{"formula": "NiB", "sg": "Pnma, no. 62", "xc": "PET-OMAD-S (machine-learned potential)", "atomic volume [Å3/atom]": 7.9, "expt.": "NiB (Cmcm): volume 8.02 Å³/atom (diffraction)"}
{"formula": "chalcopyrite SnZnP2", "xc": "CAM-B3LYP+SOC", "atomic volume [Å3/atom]": 22.8}
{"formula": "InAgPdPt", "sg": "Cmm2, no. 35", "xc": "DFT-HSE06", "atomic volume [Å3/atom]": 16.8}
{"formula": "Cr3Si", "sg": "Pm-3n, no. 223", "xc": "DFT (LDA)", "atomic volume [Å3/atom]": 10.9, "expt.": "volume 11.81 Å³/atom (diffraction)"}
{"formula": "TiAs2S6", "sg": "R3, no. 146", "case": "-0.75% biaxial strain in the (0001) plane", "xc": "rVV10", "atomic volume [Å3/atom]": 24.0}
{"formula": "BeO", "sg": "I4/m, no. 87", "xc": "DFT-r2SCAN", "atomic volume [Å3/atom]": 8.0, "expt.": "BeO (P63mc): volume 6.90 Å³/atom (diffraction)"}
{"formula": "GaAl2N3", "sg": "R3, no. 146", "xc": "PET-OMAD-S (machine-learned potential)", "atomic volume [Å3/atom]": 10.8}
{"formula": "B11 CuTi", "case": "-1.2% biaxial strain in the (100) plane", "xc": "GAM", "atomic volume [Å3/atom]": 14.7, "expt.": "unstrained CuTi (P4/nmm): volume 14.22 Å³/atom (diffraction)"}